Calculated properties

monoclinic LuNbO$_4$ (space group C2/m, monoclinic)
functional: PBEsol
static dielectric constant: 38
experiment: LuNbO4 (C2/c): static permittivity 17.4 (ceramic, microwave frequency (GHz))

Ga3AlNSb3 (space group Pm)
functional: HSE06
calculated band gap: 0.0 eV

trigonal ordered InP$_{0.75}$As$_{0.25}$ (space group P3m1, trigonal), +2.4% uniaxial strain along [0001]
functional: PBEsol
V/N: 26 Å^3/atom

tetragonal YNbO4 (space group I41/a)
functional: PET-OMAD-S (machine-learned potential)
V/N: 12 Å^3/atom
experiment: YNbO4 (C2/c): volume 12.36 Å³/atom (diffraction)

AuSn2 (space group R-3m), +0.75% shear strain between [11-20] and [0001]
functional: HSE06
near-Fermi-level density of states (DOS, window half-width ≈ 0.2 eV): 0.479 states/eV per atom
average electron speed at the Fermi level: 10.51 10⁵ m/s

rhombohedral Ge$_3$C (space group R3m, rhombohedral)
functional: r²SCAN
V/N: 17 Å^3/atom

cubic MgLaScCd (space group F$\bar{4}$3m, cubic), +2% uniaxial strain along [100], other dimensions held
functional: r²SCAN+D3(BJ)
calculated band gap: 0.0 eV

cubic Ge$_3$P$_4$ (space group P$\bar{4}$3m, cubic)
functional: LDA
V/N: 19 Å^3/atom

monoclinic CaSF (space group C2/m, monoclinic)
functional: PBEsol
remark: doubtful: it relaxed to a cell whose proportions differ from the given one's by over 8%
bulk modulus K: 65 GPa

orthorhombic FrCsRb$_2$Pt$_2$H$_4$ (space group Amm2, orthorhombic)
functional: PET-MAD-S 1.6 (machine-learned potential)
ΔE$_f$: -0.3 eV atom⁻¹

trigonal Ba$_3$HfZr$_2$O$_9$ (space group P$\bar{3}$m1, trigonal)
functional: HSE06
V/N: 15 Å^3/atom

BaSrAu4 (space group P6/mmm)
functional: r²SCAN
bulk resistivity × MFP, c direction: 41.20 10⁻¹⁶ Ω m²

orthorhombic ordered Zn$_{0.25}$Hg$_{0.75}$Se (space group Amm2, orthorhombic)
functional: N12
frequency of the lowest Γ-point optical mode (negative values denote imaginary frequencies): 18.20 1/cm

cubic ScRuCoIn (space group F$\bar{4}$3m, cubic)
functional: GAM
bulk modulus K: 129 GPa

hexagonal MoCu$_3$ (space group P6$_3$/mmc, hexagonal), on the lattice of MoIr3
functional: r²SCAN+rVV10
remark: doubtful: the average over energy may be far from the value at the Fermi level itself, and can even change the other way
near-Fermi-level density of states (DOS, window half-width ≈ 0.2 eV): 0.902 states/eV per atom

monoclinic TaInSeCl$_4$ (space group C2, monoclinic)
functional: HSE06
calculated min. direct gap: 2.566 eV

KTl3F4 (space group Pm)
functional: PBEsol+D3
directionally averaged hole effective mass (harmonic mean): 0.786 m_0

trigonal ordered In$_{0.25}$Al$_{0.75}$N (space group P3m1, trigonal), at 8 GPa
functional: r²SCAN
frequency of the lowest Γ-point optical mode (negative values denote imaginary frequencies): 95.03 1/cm
lattice thermal conductivity at 300 K, averaged over x, y and z: 110.3 W/mK
κ$_{lat}$ ⊥ c at 300 K: 145.8 W/mK
lattice thermal conductivity κ$_L$ along c at 300 K: 39.32 W/mK
mean phonon thermal conductivity κ$_{ph}$ at 300 K, excluding phonon-isotope scattering: 111.0 W/mK

monoclinic Cu$_2$Ga$_2$SeTe$_3$ (space group C2, monoclinic), -2.4% biaxial strain in the (001) plane
functional: PBEsol
energy relative to the unstrained structure: 8.790 meV/atom
mean biaxial stress (tension positive): -2.352 GPa

tetragonal MgIn$_2$SnAs$_4$ (space group I$\bar{4}$2m, tetragonal), +1.5% biaxial strain in the (001) plane
functional: PBEsol
remark: without LO-TO splitting
highest-frequency Γ mode without LO–TO splitting: 275 1/cm

TaMnFeSn (space group F-43m)
functional: HSE06
elastic stiffness c44: 155.9 GPa
VRH Poisson's ratio: 0.234
polycrystalline P-wave velocity: 5.995 km s⁻¹
shear sound speed (polycrystalline): 3.532 km s⁻¹
θ$_D$ from the mean sound velocity: 483.6 K

cubic antiperovskite Ca3GeO (space group Pm-3m), +1.5% uniaxial strain along [001], other dimensions held
functional: BEEF-vdW
remark: without LO-TO splitting
highest-frequency Γ mode without LO–TO splitting: 317 1/cm

cubic Pd$_7$Fe (space group Fm$\bar{3}$m, cubic)
functional: MACE-MPA-0 (machine-learned potential)
remark: without LO-TO splitting
highest-frequency Γ mode without LO–TO splitting: 232 1/cm

rhombohedral ordered BaS$_{0.5}$Te$_{0.5}$ (space group R3m, rhombohedral)
functional: PET-OMat-S (machine-learned potential)
lattice thermal conductivity at 300 K, averaged over x, y and z: 1.837 W/mK
κ$_{lat}$ ⊥ c at 300 K: 1.761 W/mK
lattice thermal conductivity κ$_L$ along c at 300 K: 1.990 W/mK
mean phonon thermal conductivity κ$_{ph}$ at 300 K, excluding phonon-isotope scattering: 1.849 W/mK